According to OFR2, Al$_3$Ga$_2$PN$_4$ (R3m, no. 160) has a DOS within ~0.2 eV of E$_F$ of 0.081 states/eV per atom. According to HSE, CsRbLi2Hg2Se4 (Cmm2) has a calculated minimum direct band gap of 2.981 eV. According to RS-DDH, KInO2 (R3m) (on the lattice of KScO2) has a calculated minimum direct band gap of 4.925 eV. According to PET-OMat-S (machine-learned potential), L12 Ni$_3$Ti (Pm$\bar{3}$m, no. 221) has a Voigt–Reuss–Hill shear modulus of 92.43 GPa, a Young's modulus E in the Hill approximation of 239.2 GPa, an elastic constant C$_{11}$ of 277.6 GPa, an elastic constant C$_{12}$ of 151.9 GPa, an elastic constant C$_{44}$ of 119.7 GPa and a VRH Poisson's ratio of 0.294. According to r²SCAN, InSe (Pnnm, no. 58) (remark: without LO-TO splitting) has a top zone-centre optical mode of 235 cm-1. Experimentally, InSe (gamma (layered), R3m) has a highest zone-centre phonon of 227 cm⁻¹ (Raman). At the GGA-PBEsol level, ZrZnSn2 (P4/mmm) (on the lattice of ZrZnAl2) (remark: without LO-TO splitting) shows a top zone-centre optical mode of 278 cm-1. At the LDA level, ordered Mg$_{0.5}$Zn$_{0.5}$BeSe$_2$ (P$\bar{4}$2m, no. 111) (remark: doubtful: it includes the strain energy of another functional's geometry) shows an E$_f$ of -0.8 eV atom⁻¹. According to r²SCAN, BaPb2SrO4 (P4/mmm) has an E$_f$ of -2.0 eV atom⁻¹. According to LDA, Cd$_2$ZnSe$_3$ (I2$_1$2$_1$2$_1$, no. 24) (remark: doubtful: it includes the strain energy of another functional's geometry) has an E$_f$ of -0.5 eV atom⁻¹. According to GGA-PBEsol, Co$_6$MoTa (P$\bar{6}$m2, no. 187) has an E$_f$ of -0.2 eV atom⁻¹. At the AM05 level, Al$_3$Fe$_4$Ge (P4/mmm, no. 123) shows a DOS within ~0.2 eV of E$_F$ of 1.010 states/eV per atom, a spin polarization ratio near the Fermi energy of -48.58 % and a maximum site-projected spin moment of 0.666 μB. At the GGA-PBEsol level, RbCsGeBr$_4$ (I4mm, no. 107) (under biaxial strain of +2% in the (110) plane) shows a volume of 37 Å³ per atom. According to GW (G0W0 from HSE06), In$_2$Al$_2$GaBAs$_6$ (Cm, no. 8) has a calculated E$_g$ of 1.1 eV. At the HSE level, Ni$_5$SiAs (P4/mmm, no. 123) (+1% axial strain in the [001] direction) shows a volume of 12 Å³ per atom. According to AM05, Sc$_2$Sr$_3$O$_5$S (P4/mmm, no. 123) (under biaxial strain of +2.25% in the (001) plane) has an E$_{strained}$ − E$_{unstrained}$ of 11.76 meV/atom and a direction-averaged in-plane stress σ$_{ip}$ (positive for tension) of 5.124 GPa. According to LDA, Au$_2$Cr (P6$_3$/mmc, no. 194) (remark: not the ground state; doubtful) has an E$_f$ of 0.4 eV atom⁻¹.